Calculated properties

- Si(110), with one H on each top Si atom, after replacing 2.4 H per nm² by F, 1.25 nm² cell: r2SCAN+rVV10 (remark: from a provisional projection) back-bond strength as mean ICOHP before modification, Si–Si bonds that stay intact at surface Si bonding to 1 added F -5.56 eV, back-bond strength as mean ICOHP after modification, intact Si–Si bonds of surface Si bonded to 1 added F -5.70 eV
- the gas-phase dissociative ionization e⁻ + Se(iPr)2 → Se(iPr)⁺ + iPr + 2 e⁻: CCSD(T)//ωB97X-D3(BJ) (remark: not checked against measurements) 0 K thermochemical limit for the reaction 11.16 eV
- second transition state in the aqueous cleavage of the Si-H bond of SiH(GeH3)2-H (a cluster model of SiGe) by OH⁻, 3 further explicit waters, etchant at 1 mol/L, associative path; at this point: Si-H breaks: B3LYP-D4/C-PCM d(Si–H) for the bond to the leaving group 2.345 Å, modulus of the imaginary frequency ωi 201 cm⁻¹
- Sc-doped, O-deficient tetragonal HfO2 (P42/nmc) with Sc on 12.5% of cation sites and compensating vacancies on 3.12% of O sites, εxx = εyy = -2% referred to the polar phase's (001) plane, this phase's own lowest-energy orientation, one SQS realization, Hf28Sc4O62: r2SCAN+rVV10 (remark: the tetragonal cell is distorted, and is tetragonal only on average) effective coordination number of Sc 5.8, mean bond length at Sc sites 2.114 Å, effective coordination number of Hf 6.8, mean bond length at Hf sites 2.133 Å, effective coordination number of O 3.5, mean bond length at O sites 2.132 Å
- hydrogenation of the surface acac ligand to Hacac* by HCOOH*, leaving HCOO*, on Ir(211), Hacac: acetylacetone (enol), acac: acetylacetonate: rev-vdW-DF2 (remark: not checked against measurements) surface reaction energy ΔE, each adsorbate in its own cell -0.61 eV
- Al(Me-amd)(CH3)2 adsorbed on Al/Co-terminated CoAl(110), Me-amd: N,N'-dimethylacetamidinate: detailed balance with unit sticking on rev-vdW-DF2 (remark: this method missed its lab check on binding energies; a bond is so stretched that an adsorbate may be little more than its pieces) log10 of the desorption rate constant in s⁻¹ at 200 °C -0.5, log10 of the desorption rate constant in s⁻¹ at 300 °C 3.1, log10 of the desorption rate constant in s⁻¹ at 400 °C 5.6
- InCl2Br → InClBr + Cl (gas phase): B2GP-PLYP-D3(BJ)//ωB97X-D3(BJ) (remark: not checked against measurements) bond strength (BDE, 0 K) 3.57 eV
- amorphous Al2O3 with 7.2 OH per nm², reaction imidazole → N2C3H3* + H* (by N-H scission), 1.11 nm² cell: ωB97M-V//r2SCAN+rVV10 (remark: not checked against measurements; one patch of a glass that a learned potential made; the product is barely a minimum; the slab has a lower form) adsorbed-product state energy with respect to the isolated reactants 0.14 eV
- homogeneous gas reaction in which TaI5 and Al(CH3)2Cl swap ligands to yield TaClI4 and Al(CH3)2I: ωB97X-D3(BJ) length of the newly formed Ta–Cl bond in the first product 2.31 Å, Ta-Cl Mayer BO (bond formed, product 1) 1.17, Hirshfeld partial charge on the Ta atom of the first product 0.38 e, new Al–I bond length in the second product 2.47 Å, Mayer bond order (MBO) of the newly formed Al–I bond in the second product 1.13, Hirshfeld atomic charge of Al in the second reaction product 0.53 e
- the gas-phase dissociative ionization e⁻ + ZnMe(OtBu) → ZnMe⁺ + OtBu + 2 e⁻: B2GP-PLYP-D3(BJ)//ωB97X-D3(BJ) (remark: not checked against measurements) 0 K thermochemical limit for the reaction 11.14 eV
- H2O adsorbed on bare Nb(110), coverage 0.81 per nm², intact: r2SCAN+rVV10 (remark: at best metastable, as a reacted form is lower in r2SCAN+rVV10) shortest O_ads–Nb_surf bond distance 2.44 Å, largest adsorption-induced change in O-H bond length 0.011 Å
- Ta2B (I4/mcm): RPBE//rev-vdW-DF2 (remark: not checked against measurements; has imaginary modes) formation energy per atom -0.53 eV per atom
- BaAl2Si2 (Pnma), axes b < a < c: DFT-r2SCAN unit-cell edge length a 10.148 Å, lattice parameter b 4.236 Å, c-axis length 10.896 Å [observed: a = 10.081, b = 4.227, c = 10.874 Å (90 K, diffraction, on the paper's own axes)]
- gas-phase elimination of an atomic bromine anion from SnH2Br⁻ to leave SnH2: ωB97M-V//ωB97X-D3(BJ) (remark: not checked against measurements) D(0 K) 1.62 eV
- Co–In pair (neutral atoms, isolated), lowest-energy state found, with respect to the isolated atoms: scalar-relativistic r2SCAN (remark: not checked against measurements) interaction potential at an internuclear distance of 0.7 Å 610.9 eV, interaction potential at an internuclear distance of 0.8 Å 370.5 eV, interaction potential at an internuclear distance of 0.9 Å 234.6 eV
- Ni–Xe pair (neutral atoms, isolated), lowest-energy state found, with respect to the isolated atoms: scalar-relativistic ωB97M-V (remark: not checked against measurements) interaction potential at an internuclear distance of 1.3 Å 39.89 eV, interaction potential at an internuclear distance of 1.4 Å 25.63 eV, interaction potential at an internuclear distance of 1.5 Å 16.41 eV, interaction potential at an internuclear distance of 1.6 Å 10.43 eV, interaction potential at an internuclear distance of 1.8 Å 4.101 eV, interaction potential at an internuclear distance of 2 Å 1.672 eV
- β-Si3N4(0001) slab terminated by 6.0 NH2 and 6.0 NH per square nanometer of surface, surface N atom (bonded to 2 H and Si, and to Ta of the adsorbate; donating 2 H bonds to N; level with the adsorbate-free surface's top heavy atom) beside intact adsorbed TaF5, adsorbate coverage of 0.67 per nm²: PBEsol ΔSCF on r2SCAN+rVV10 geometries (remark: its lab check passed, but had no case like this) N 1s core-electron binding energy (CEBE) from the adsorbate-free substrate's vacuum level on a scale anchored to one measured line 402.87 eV, N 1s BE shift from the substrate signal 2.32 eV
- Si4O5N2 on Si(001), Si dangling bond (backed by three Si, a model of the Pb1 centre) with N in place of the Si near the interface, 1.1 Å into the Si from interface 2: DFT-r2SCAN (remark: one site in one model; shallow levels aren't counted) stable charge state throughout the Si band gap 0.00 e
- MeCHO adsorbed on TiN(111), with a full layer of O in the places of the next N, molecularly adsorbed at 1.08 per nm²: r2SCAN+rVV10 (remark: an idealized termination; a bond of the surface opens) shortest O_ads–Ti_surf bond distance 1.95 Å, largest adsorption-induced change in C-O bond length 0.056 Å, largest change in d(C–C) from the free to the adsorbed molecule -0.027 Å, largest adsorption-induced change in C-H bond length -0.020 Å
- ordered Hf0.5Zr0.5O2 (Pc), Ge substituting for Hf, polar orthorhombic phase, Hf and Zr in alternate (001) planes, charge -1, spin 1/2, about C1 symmetry, nucleus: Zr with 7 O at 2.06 to 2.29 Å, 3.45 Å from the atom with the most spin: DFT-HSE06 (remark: this charge is never the stable one; the isotropic part lacks core polarization) ⁹¹Zr anisotropic hyperfine coupling constant b (A∥ = a + 2b) -0.70 MHz
- AlCl adsorbed on Mo(110): rev-vdW-DF2 (remark: this method missed its lab check; some starts fell apart, so it may be short-lived) E_ads (negative if bound) -2.71 eV, formation energy referenced to solid Al and gas-phase HCl and H2 -2.32 eV
- the gas-phase dissociative electron attachment e⁻ + GeH2(OMe) → GeH2⁻ + OCH3: CCSD(T)//ωB97X-D3(BJ) (remark: not checked against measurements) 0 K thermochemical limit for the reaction 1.60 eV
- bond scission in SiClN(C(CH3)(NCH(CH3)2))(CH(CH3)2)* giving iPr-amd* + SiCl* on CoSi2(110) with mixed Co/Si termination, iPr-amd: N,N'-diisopropylacetamidinate: harmonic transition-state theory on RPBE//rev-vdW-DF2 (remark: no saddle, as the path falls straight to the products) log10 of the rate constant of the forward reaction in s⁻¹ at 200 °C 9.6, log10 of the rate constant of the forward reaction in s⁻¹ at 300 °C 10.1, log10 of the rate constant of the forward reaction in s⁻¹ at 400 °C 10.5, log10 of the site-normalized backward rate constant in s⁻¹ at unit coverages, 300 °C 0.4
- polar orthorhombic (Pca21) Hf0.5Zr0.5O2 with Ni on 9.38% of the cation sites and compensating vacancies on 4.69% of the O sites, stress-free, one quasi-random Zr15Hf14Ni3O61 cell, single domain, axis 1 the long one and 3 along the polarization as counted from fluorite: DFT-r2SCAN (remark: not checked against measurements) piezoelectric strain coefficient d33 -1.6 pm/V, piezoelectric strain coefficient d31 -0.3 pm/V, piezoelectric strain coefficient d32 -1.7 pm/V, piezoelectric strain coefficient d15 0.5 pm/V, piezoelectric strain coefficient d24 16.3 pm/V, d33,f piezo coefficient of a clamped thin film (c-axis direction) -2.32 pm/V
- α-cristobalite SiO2(101) surface with a single-silanol density of 4.9 nm⁻², reaction O-GaMe2* + O3 → O-GaMe(CH2-OOOH)* (oxidant's insertion; following O-H* + GaMe3 → O-GaMe2* + CH4; the grafted Ga is bonded to one O and one OH of the surface), 1.63 nm² supercell: HSE06-D3(BJ)//r2SCAN+rVV10 (remark: not checked against measurements; an electron probably moves on adsorption; one determinant describes ozone poorly; the surface has already gained unpaired spins) activation energy from the adsorbed state 0.83 eV
- amorphous InGaZnO_x (In/Ga/Zn molar ratio 1/2/1), O atom (bonded to 1 In, 1 Ga and 2 Zn at 1.86 to 2.49 Å), defect-free quenched configuration #1: DFT-r2SCAN (remark: such values missed their lab check; a learned potential made the glass) C_Q (e²qQ/h) of ¹⁷O -4.13 MHz, quadrupole asymmetry parameter η 0.37
- gas-phase dissociative ionization e⁻ + GeMe3(Me-amd) → GeMe3⁺ + Me-amd + 2 e⁻, Me-amd: N,N'-dimethylacetamidinato: r2SCAN-D4//ωB97X-D3(BJ) (remark: not checked against measurements) 0 K thermochemical limit for the reaction 9.46 eV
- (111) facet of In2O3 in the bixbyite structure, hydroxylated to 3.4 bridging OH per nm², N atom (in C9H24HfN3; bonded to 2 C and Hf) of the adsorbed product of the step O-H* + Hf(NEtMe)4 → O-Hf(NEtMe)3* + HNEtMe, adsorbate coverage of 0.56 per nm²: r2SCAN+rVV10 (remark: the product may have lower forms) smallest bond length d(N–C) 1.45 Å, N-C bond length (max) 1.46 Å, interatomic distance between bonded N and Hf atoms 2.06 Å, height above the topmost non-hydrogen atom of the adsorbate-free surface 3.4 Å
- lanthanum-doped wurtzite GaN (8.33% of cation sites), (0001) layer biaxially strained by +3%, one Ga44La4N48 quasirandom cell, no configurational averaging: DFT (LDA) (remark: not checked against measurements) cell parameter a 3.319 Å, unit-cell parameter c 5.112 Å
- amorphous HfO2 surface with an OH density of 6.7 nm⁻², reaction CH3S* + H* → MeSH at a full inhibitor layer of methanethiol (bound by MeSH + OH* → CH3S* + H2O; 3.3 per nm²), surface cell area 1.19 nm²: optB88-vdW//r2SCAN+rVV10 (remark: r2SCAN+rVV10 missed its lab check on layers' densities and losses; one patch of a glass that a learned potential made) reaction energy before product desorption 0.71 eV, ΔE_rxn (separated products) 2.07 eV, product desorption energy 1.36 eV
- AlH3F(ads) → AlH2F(ads) + H(ads) on IrAl(110) with mixed Al/Ir termination: RPBE//rev-vdW-DF2 (remark: the barrier may be too low, as DFT didn't follow the whole path) activation energy from the adsorbed reactant 0.19 eV
- TiSi2 (Fddd), freestanding 1.7-nm-thick (001)-oriented thin film, a < b < c setting, 8 atomic layers thick, ordered H adlayer on the top surface at 5.1 atoms/nm², T = 300 K, transport along [1-10]: PBEsol on rescaled r2SCAN geometries (remark: not checked against measurements) G_ball/W 9.47 G₀/nm, G_ballistic/A 0.432 ×10¹⁵ S/m², bulk-normalized ballistic conductance per area 0.692, conductivity relative to bulk at the same constant relaxation time 0.434, ballistic conductance normalised by that of the bare film for the same transport direction 0.926